Calculated properties

| crystal | space group | system | method | cell volume per atom [A^3/atom] | observed |
|---|---|---|---|---|---|
| ReMgSr$_{2}$S$_{6}$ | I4/m | - | r²SCAN | 22 | - |
| Ni$_{3}$Pd$_{3}$FeMn | Pmmm | at 1.5 GPa | CHGNet 0.3.0 (machine-learned potential) | 13 | - |
| Ge2Si | C2/m | at 4 GPa | LDA | 20 | - |
| rock-salt SnTe | - | at 6 GPa | MACE-MPA-0 (machine-learned potential) | 29 | SnTe (Fm-3m) at ambient pressure: volume 31.45 Å³/atom (diffraction) |